First-principles data

MgAlSi [P4/nmm]
functional: WC
cell volume per atom: 18.1 A^3/atom

tetragonal BaO6SrTi2 [P4/mmm, tetragonal], under biaxial strain of +1.2% in the (100) plane
functional: rigid-ion Morse (force field)
cell volume per atom: 12.6 A^3/atom

kesterite Cu2Se4SiZn
functional: optB88-vdW
cell volume per atom: 22.1 A^3/atom

hexagonal PtRu9 [P-6m2, hexagonal]
functional: r²SCAN
cell volume per atom: 13.7 A^3/atom

orthorhombic HfO2 [Pca21, orthorhombic]
functional: PBEsol
cell volume per atom: 11.1 A^3/atom
expt.: HfO2 (P21/c): volume = 11.53 Å³/atom (diffraction)

monoclinic GeSi7Ti4 [C2, monoclinic]
functional: PBEsol
cell volume per atom: 14.0 A^3/atom

trigonal GaIn3Se3Te [P3m1, trigonal], under uniaxial strain of -2.4% in the [1-100] direction
functional: PBE+D3(BJ)
cell volume per atom: 29.1 A^3/atom

tetragonal AuBr [I41/amd, tetragonal], at 2 GPa
functional: PBE
cell volume per atom: 28.2 A^3/atom
expt.: AuBr (I41/amd) at ambient pressure: volume = 27.85 Å³/atom (diffraction)

rock-salt CW
functional: PBEsol
cell volume per atom: 10.3 A^3/atom
expt.: CW (P-6m2): volume = 10.38 Å³/atom (300 K, diffraction)

tetragonal Hf3O10Ti2 [I4/mmm, tetragonal]
functional: MACE-MPA-0 (machine-learned potential)
cell volume per atom: 10.3 A^3/atom

antifluorite Mg2Si
functional: r²SCAN
cell volume per atom: 21.2 A^3/atom
expt.: volume = 21.34 Å³/atom (diffraction)

hexagonal InSe4Ta [P-6m2, hexagonal]
functional: r²SCAN+D3(BJ)
cell volume per atom: 23.9 A^3/atom